Calculated properties

| crystal | symmetry | system | theory | remark | result | lab value |
|---|---|---|---|---|---|---|
| 3R-TaSe2 | R3m | at 2 GPa | rev-vdW-DF2 | - | calculated band gap 0.00 eV | TaSe2 (R3m) at ambient pressure: band gap 0 eV (a metal, no gap) |
| RbMoF6 | R-3 | - | LDA | doubtful: it includes the strain energy of another functional's geometry | E_f -2.86 eV atom⁻¹ | formation enthalpy -2099 kJ/mol (298 K, alkaline hypochlorite hydrolysis calorimetry) |
| hcp gold | P63/mmc | +1% [11-20] uniaxial strain, lateral dimensions fixed | r2SCAN+D3(BJ) | - | calculated band gap 0.00 eV | unstrained Au (Fm-3m): band gap 0 eV (a metal, no gap) |
| Cu5SnSi | P4/mmm | - | PBEsol | - | frequency of the lowest Γ-point optical mode (negative values denote imaginary frequencies) 73.30 1/cm | - |
| ordered CdS0.75Te0.25 | Cm | - | PBEsol | - | v_t (polycrystal) 1.733 km s⁻¹; θ_D from the mean sound velocity 194.2 K | - |
| InGa3PSb2As | Pmm2 | -2% uniaxial strain along [001] | r2SCAN | without LO-TO splitting | highest-frequency Γ mode without LO–TO splitting 311 1/cm | - |
| MgZnSe2 | P3m1 | - | PBEsol | - | direction-averaged hole mass m_h (harmonic mean) 0.343 mₑ; Hill-averaged shear modulus G_H 18.98 GPa; VRH-averaged elastic modulus E 51.09 GPa; elastic stiffness constant C11 82.30 GPa; elastic stiffness constant C12 43.75 GPa | - |
| TlGa3Al2As6 | P3m1 | - | HLE17 | - | calculated band gap 0.00 eV | - |
| BaZn2AgGa | I4mm | - | HSEsol | - | density of states within about 0.4 eV of the Fermi energy 0.435 states/eV per atom; elastic stiffness constant C11 105.6 GPa; elastic stiffness constant C12 10.49 GPa; elastic stiffness constant C13 42.79 GPa; elastic stiffness constant C33 76.57 GPa; elastic stiffness constant C44 21.07 GPa | - |
| Hf2TiSe3Te3 | P3m1 | at a pressure of 2 GPa | rVV10 | - | volume per atom 26.0 Å³ per atom | - |
| Ir2ZnGe | P4/mmm | - | HSE06 | - | calculated band gap 0.00 eV | - |
| BeGeN2 | I-42d | (001)-plane biaxial strain: +2.4%, cell clamped out of plane | r2SCAN | - | strain energy 14.24 meV/atom; average in-plane normal stress (+ tensile, − compressive) 10.22 GPa | - |